{"compound": "Ca-Co-Cu compound Ca2Co3Cu", "space_group": "R-3m, No. 166", "method": "WC", "electronic density of states near the Fermi level (within about 0.2 eV) [states/eV per atom]": 0.781, "spin polarization ratio near the Fermi energy [%]": -46.28, "largest local spin magnetic moment μ_spin [Bohr magnetons]": 1.361}
{"compound": "Eu-Ag-Ga compound EuAg3Ga", "space_group": "I4mm, No. 107", "method": "GGA-PBEsol", "lowest ω_opt(Γ) (< 0 if imaginary) [cm-1]": 80.64}
{"compound": "LiRuF6", "space_group": "P312", "method": "GAM", "largest local spin magnetic moment μ_spin [Bohr magnetons]": 2.188}
{"compound": "InGa2BAs3P", "space_group": "Cm, No. 8", "method": "MS1", "E_f [eV/atom]": -0.12}
{"compound": "Nb-Al-W compound NbAlW10", "space_group": "P-1, No. 2", "method": "PET-MAD-S 1.6 (machine-learned potential)", "compression modulus [GPa]": 219}
{"compound": "ScTa5", "space_group": "P-62m", "method": "r2SCAN meta-GGA", "E_f [eV/atom]": 0.30}
{"compound": "zirconium trisulfide (ZrS3)", "space_group": "P21/m, No. 11", "system": "biaxial ε∥ = -2.4%, (001) plane", "method": "rev-vdW-DF2", "calculated lowest direct band-gap energy E_dir [eV]": 0.826, "lab value": "unstrained ZrS3 (ZrSe3 type, P21/m): smallest direct gap = 2.57 eV (single crystal, E perpendicular to b, optical absorption)"}
{"compound": "Pt5Li", "space_group": "P4/mmm", "method": "rev-vdW-DF2", "E_f [eV/atom]": -0.14}
{"compound": "Nb-Co-Cu compound Nb3Co4Cu", "space_group": "I4/mmm, No. 139", "method": "MACE-MPA-0 (machine-learned potential)", "E_f [eV/atom]": -0.07}
{"compound": "InAl3P2As2", "space_group": "Cm", "method": "SCAN+rVV10", "E_f [eV/atom]": -0.56}
{"compound": "NaNiO2", "space_group": "P21/c", "system": "+1.5% shear strain between [100] and [010]", "method": "GGA-PBEsol", "electronic density of states near the Fermi level (within about 0.2 eV) [states/eV per atom]": 0.198, "spin polarization ratio near the Fermi energy [%]": 94.75, "largest local spin magnetic moment μ_spin [Bohr magnetons]": 0.721, "strain energy [meV per atom]": 0.376, "shear stress component [GPa]": 0.823, "lab value": "unstrained NaNiO2 (monoclinic Jahn-Teller distorted layered structure, C2/m): ordered moment = 1 μB (powder, for Ni, neutron diffraction)"}
{"compound": "LaLi2InO4 (lanthanum lithium indium oxide)", "space_group": "P-3m1, No. 164", "method": "r2SCAN+D3(BJ)-ATM", "electron effective mass m* [m0]": 0.40}
{"compound": "TiP2O6F2", "space_group": "P-3m1, No. 164", "system": "biaxial ε∥ = -0.75%, (0001) plane", "method": "r2SCAN meta-GGA", "calculated band gap [eV]": 2.91}
{"compound": "NbOsP (niobium osmium phosphide)", "space_group": "F-43m, No. 216", "method": "MS2", "cell volume per atom [Å³ per atom]": 16.6}
{"compound": "delafossite LaCuO2", "space_group": "R-3m, No. 166", "system": "+3% [11-20] uniaxial strain", "method": "WC", "lowest ω_opt(Γ) (< 0 if imaginary) [cm-1]": 116.8}
{"compound": "Hf-Zr-Mo-Rh compound HfZrMoRh", "space_group": "F-43m, No. 216", "method": "PET-OMat-S (machine-learned potential)", "cell volume per atom [Å³ per atom]": 17.8}
{"compound": "In-La-Zn-Al compound InLa2Zn3Al4", "space_group": "P-4m2, No. 115", "method": "HSE06 hybrid DFT", "cell volume per atom [Å³ per atom]": 20.9}
{"compound": "In7P6Sb", "space_group": "R3m, No. 160", "system": "+3% shear deformation between [1-100] and [11-20]", "method": "PBE0+SOC", "calculated lowest direct band-gap energy E_dir [eV]": 0.395, "strain energy [meV per atom]": 3.007, "shear stress component [GPa]": 1.183}
{"compound": "Hf2S4BrCl3", "space_group": "P1", "method": "r2SCAN+D3(BJ)", "E_f [eV/atom]": -1.62}
{"compound": "Li2GaO2F", "space_group": "P-3m1", "system": "on the lattice of Li2AlO2F", "method": "HSE06 hybrid DFT", "calculated band gap [eV]": 7.07}
{"compound": "magnesium sulphide (MgS)", "space_group": "F-43m, No. 216", "method": "PET-OMat-S (machine-learned potential)", "cell volume per atom [Å³ per atom]": 23.1, "lab value": "MgS (Fm-3m): volume = 17.61 Å³/atom (diffraction)"}
{"compound": "LiHfNO", "space_group": "Pmmn, No. 59", "method": "HSE06 hybrid DFT", "electron effective mass m* [m0]": 0.58}
{"compound": "Zr3N2 (zirconium nitride)", "space_group": "R-3m, No. 166", "method": "r2SCAN meta-GGA", "electronic density of states near the Fermi level (within about 0.2 eV) [states/eV per atom]": 0.427}
{"compound": "Si5C", "space_group": "I-4m2", "system": "+2.25% biaxial strain in the (001) plane, other dimensions held", "method": "N12-SX", "remark": "doubtful", "calculated lowest direct band-gap energy E_dir [eV]": 0.271}
{"compound": "CaCd2Ga2N4 (calcium cadmium gallium nitride)", "space_group": "Cm, No. 8", "method": "GW (G0W0 from r2SCAN)", "calculated band gap [eV]": 0.93}
{"compound": "Ga4Al2N3As3", "space_group": "P-4m2, No. 115", "method": "r2SCAN meta-GGA", "electronic density of states near the Fermi level (within about 0.4 eV) [states/eV per atom]": 0.119}
{"compound": "Cu3AgGe2S4Te2", "space_group": "P1", "method": "r2SCAN meta-GGA", "directional harmonic mean hole mass ⟨1/mh*⟩⁻¹ [m0]": 0.240, "maximum phonon frequency at Γ (simulation cell) [cm-1]": 387.2, "excess enthalpy over a mechanical mixture of Imm2 Ag2GeS2Te and Imm2 Cu2GeS2Te [meV per atom]": 4.029}
{"compound": "AlGa3P4", "space_group": "P3m1", "system": "+3.6% shear strain between [0001] and [1-100]", "method": "GFN1-xTB (tight binding)", "remark": "without LO-TO splitting", "highest-frequency Γ mode without LO–TO splitting [cm-1]": 382}
{"compound": "ordered AgAl0.5Ga0.5S2", "space_group": "I-4, No. 82", "method": "SevenNet-l3i5 (machine-learned potential)", "cell volume per atom [Å³ per atom]": 21.9}
{"compound": "zinc-blende cobalt mononitride", "method": "vdW-DF", "cell volume per atom [Å³ per atom]": 10.1}
{"compound": "Y-Lu-Zn-In compound YLuZnIn", "space_group": "I4/mmm, No. 139", "method": "GGA-PBEsol", "E_f [eV/atom]": -0.43}
{"compound": "Mo-Au-Zn compound MoAu3Zn2", "space_group": "P4/mmm, No. 123", "method": "GGA-PBEsol", "remark": "without LO-TO splitting", "highest-frequency Γ mode without LO–TO splitting [cm-1]": 193}